Calculated properties

| Formula | Space group | Case | expt. | Functional | Remark | Result |
|---|---|---|---|---|---|---|
| GdLiO2 | No. 141 | - | - | PBEsol | - | formation energy -2.92 eV per atom |
| Ga4PAs3 | I-42m | -4.5% biaxial strain in the (001) plane | GaP0.25As0.75 (alloy, F-43m): electron mass = 0.15 m_e (5.7e+18 carriers per cm³, 300 K, n-type, reflectivity and Faraday rotation) | TASK | - | mean electron effective mass 0.18 electron masses |
| GaInN2 | No. 156 | 2 GPa | In0.5Ga0.5N (alloy, wurtzite, P63mc): band gap = 1.75 eV (film, 295 K, optical absorption) | HSEsol | - | calculated band gap 1.29 eV |
| double perovskite Ba2NbO6Y | - | biaxial ε∥ = -0.75%, (110) plane | - | SevenNet-0 (machine-learned potential) | - | energy relative to the unstrained cell 1.357 meV/atom; mean in-plane stress, positive in tension -1.870 GPa |
| L12 Pt3Sn | No. 221 | - | volume = 16.00 Å³/atom (diffraction) | MACE-MPA-0 (machine-learned potential) | - | volume 16.7 Å³ per atom |
| rock-salt SbY | - | - | volume = 29.28 Å³/atom (diffraction) | LDA | - | volume 27.9 Å³ per atom |
| Al2As4BGa | No. 8 | - | - | LDA | - | hole mass (harmonic mean over directions) 0.203 m_e |
| Al2GaP3 | No. 156 | biaxial ε∥ = -2.4%, (0001) plane | - | RPBE | - | hole mass (harmonic mean over directions) 0.314 m_e |
| Sc2InN3 | P4/mmm | +4.5% uniaxial strain along [001] | - | MACE-MPA-0 (machine-learned potential) | - | lowest optical phonon at the zone centre (negative if imaginary) 83.40 cm⁻¹ |
| CuNiRh2 | No. 8 | - | - | LDA | - | shortest distance from Cu to its first shell of neighbours 2.519 Å; longest distance from Cu to its first shell of neighbours 2.626 Å |
| MoSe2 | - | 2D form | - | LAK | - | ionization potential 5.56 eV |
| antiperovskite Mn3NPd | - | - | a = 3.98 Å (295 K) | PBEsol | not the ground state | density 8.253 g/cm³; mean distance to the nearest neighbour 2.088 Å; lattice constant a 3.857 Å; mean distance from the Mn site to its 2 nearest neighbours 1.929 Å |